At the GW (G0W0@r2SCAN) level, rhombohedral PdPbBr$_6$ (space group R$\bar{3}$m) shows a calculated smallest valence-to-conduction band gap at the same k-point of 1.790 eV.

At the r2SCAN level, tetragonal FeO$_2$ (space group P4$_2$nm) (ε_[100] = +1.6%, uniaxial) shows a net magnetization of 0.00 Bohr magnetons per atom.

According to PET-OMat-S (machine-learned potential), V$_2$CSn MAX phase (space group P6$_3$/mmc) has a volume of 13.6 Å³ per atom.

According to r2SCAN, hexagonal Zr$_3$Co$_2$In$_3$ (space group P$\bar{6}$2m) has a frequency of the lowest Γ-point optical mode (negative values denote imaginary frequencies) of 92.04 cm^-1.

At the r2SCAN level, tetragonal ScPd$_2$Cu (space group I4/mmm) shows an ab-plane electron-phonon resistivity at room temperature of 9.513 μΩ cm, a phonon-limited resistivity along the c axis at room temperature of 5.108 μΩ cm, a λ$_e$-ph of 0.161 and an electronic MFP λ$_e$ (T = 300 K) of 19.05 nm.

According to PET-MAD-S 1.6 (machine-learned potential), monoclinic Mg$_2$Sn$_2$P$_3$As (space group C2) ((001)-plane biaxial strain: +2.25%) has a frequency of the lowest Γ-point optical mode (negative values denote imaginary frequencies) of 84.60 cm^-1.

At the PBEsol level, Cs5CuAs2 (space group R-3m) shows a bulk modulus B$_0$ of 17 GPa.

At the HSE06 level, orthorhombic LaRhGe$_3$ (space group Fmm2) shows a calculated energy band gap of 0.00 eV. When LaRhGe3 (I4mm) is measured, the band gap is 0 eV (a metal, no gap).

At the r2SCAN level, monoclinic RbKAuAs (space group P2$_1$/m) (keeping the RbKAgAs lattice) shows a calculated energy band gap of 1.25 eV.

At the HISS level, GaAl4P2As3 (space group I-4m2) shows a calculated smallest valence-to-conduction band gap at the same k-point of 2.575 eV.

According to PBEsol, TiZrGe (space group Pmm2) has a bulk resistivity at room temperature of 45.9 μΩ cm.

According to r2SCAN+rVV10, PbZn5S4Te2 (space group Cm) has a directional harmonic mean hole mass ⟨1/m$_h$*⟩⁻¹ of 0.545 mₑ.

According to PBEsol, trigonal SrInAs (space group P3m1) (remark: doubtful) has a mean clamped-ion dielectric constant of 14.97, a mean phonon thermal conductivity κ$_{ph}$ at a temperature of 300 K of 3.543 W m-1 K-1, a basal-plane (⊥ c) lattice thermal conductivity at room temperature of 3.721 W m-1 K-1, a phonon thermal conductivity along the c-axis at room temperature of 3.188 W m-1 K-1, an isotopically pure lattice thermal conductivity κ$_{pure}$ at room temperature, averaged over x, y and z of 3.547 W m-1 K-1 and a directionally averaged long-wavelength refractive index of 3.869.

At the optB88-vdW level, VPt2S3Se3 (space group P3m1) shows a calculated energy band gap of 0.00 eV.

According to LDA, monoclinic Mg$_2$HfO$_4$ (space group C2/m) ((100)-plane biaxial strain: -0.75%) has a calculated smallest valence-to-conduction band gap at the same k-point of 3.791 eV.

According to MACE-MPA-0+D3(BJ) (machine-learned potential), Sr3Ca5As4 (space group C2) (+3.38% shear strain between [010] and [001]) has a frequency of the lowest Γ-point optical mode (negative values denote imaginary frequencies) of 45.96 cm^-1.

At the r2SCAN level, orthorhombic Ni$_5$Si (space group Cmmm) (remark: without LO-TO splitting) shows a highest phonon wavenumber at q = 0 (without LO–TO splitting) of 333 cm^-1.

At the LDA level, hexagonal VW$_2$N$_3$ (space group P$\bar{6}$2c) (remark: doubtful: the cell and its end members may not have kept one structure) shows an alloy formation enthalpy from the P$\bar{6}$m2 parent compounds WN and VN of -86.59 meV atom⁻¹.

At the EAM (force field) level, WPt2 (space group Immm) (-2.25% uniaxial strain along [100], other dimensions held) shows a frequency of the lowest Γ-point optical mode (negative values denote imaginary frequencies) of 70.91 cm^-1.

At the r2SCAN level, tetragonal Ni$_8$Sn (space group I4/mmm) shows an average DOS within approximately ±0.2 eV of the Fermi level of 1.073 states/eV per atom, a spin polarization near the Fermi level of -64.76 % and a largest on-site spin moment of 0.638 Bohr magnetons.

According to PBEsol, Cd3HgSb4As4 (space group R3m) (+4.5% biaxial strain in the (0001) plane, other dimensions held) has a frequency of the lowest Γ-point optical mode (negative values denote imaginary frequencies) of 29.88 cm^-1.

According to PBEsol, monoclinic Ba$_2$Cu$_3$AgO$_4$ (space group C2/m) has a longitudinal sound velocity v$_l$ (polycrystalline) of 3.975 km/s, a polycrystalline shear wave velocity of 1.823 km/s and a Debye temperature (elastic) of 240.1 K.

According to MACE-MPA-0 (machine-learned potential), rhombohedral SrAl$_2$B$_2$O$_7$ (space group R32) has a formation energy from the elements of -3.01 eV atom⁻¹.

At the PBEsol level, Sc3Ru2Pt (space group Cmmm) shows an average DOS within approximately ±0.2 eV of the Fermi level of 0.431 states/eV per atom, a Voigt–Reuss–Hill shear modulus of 70.74 GPa, an E$_{Hill}$ of 184.9 GPa, a Drude ħω_p (rms average over x, y and z) of 5.474 eV, a direction-averaged resistivity scaling figure of merit (ρ$_{0λ}$) of 11.59 10⁻¹⁶ Ω m² and a Poisson's ratio from the Hill-averaged bulk and shear moduli of 0.307.